Simulation summary

At the MACE-MPA-0 (machine-learned potential) level, LaLuAl2O6 (I-42m) shows an average volume per atom of 11 Å^3/atom.
At the PBEsol level, Y2Sc3N5 (C2/m) (biaxial ε_∥ = +0.75%, (001) plane) shows an average volume per atom of 13 Å^3/atom.
According to PBE+U, NiBi2O4 (P4_2/mbc) has an average volume per atom of 17 Å^3/atom.
According to PBE+D4, InGaNSb (Pm) has an average volume per atom of 22 Å^3/atom.
According to GFN1-xTB (tight binding), NbSi3C2Ge2 (Amm2) (remark: doubtful: it relaxed to a cell whose proportions differ from the given one's by over 8%) has an average volume per atom of 16 Å^3/atom.
At the PBE level, Mg2SnO3 (Immm) shows an average volume per atom of 12 Å^3/atom.
At the PBEsol level, Na3AgS2 (Ibam) (biaxial ε_∥ = -0.5%, (001) plane) shows an average volume per atom of 23 Å^3/atom. In experiments on unstrained Na3AgS2 (Ibam), the volume is 23.06 Å³/atom (diffraction).
According to PBE, Ti2CGe MAX phase (P6_3/mmc) has an average volume per atom of 13 Å^3/atom.
At the MACE-MPA-0 (machine-learned potential) level, Bi5SbSe4Te5 (Cm) shows an average volume per atom of 34 Å^3/atom.
At the PBEsol level, Li2H2SeO5 (P2_1) (-0.8% [001] uniaxial strain) shows an average volume per atom of 11 Å^3/atom. In the lab, unstrained Li2H2SeO5 (P21) shows a volume of 11.30 Å³/atom (293 K, diffraction).
At the r²SCAN level, ordered MoSi0.5Ge1.5 (Pm) shows an average volume per atom of 15 Å^3/atom.
At the WC level, ZrSiO4 (Cmmm) shows an average volume per atom of 10 Å^3/atom. Measurements on ZrSiO4 (I41/amd) find a volume of 10.95 Å³/atom (diffraction).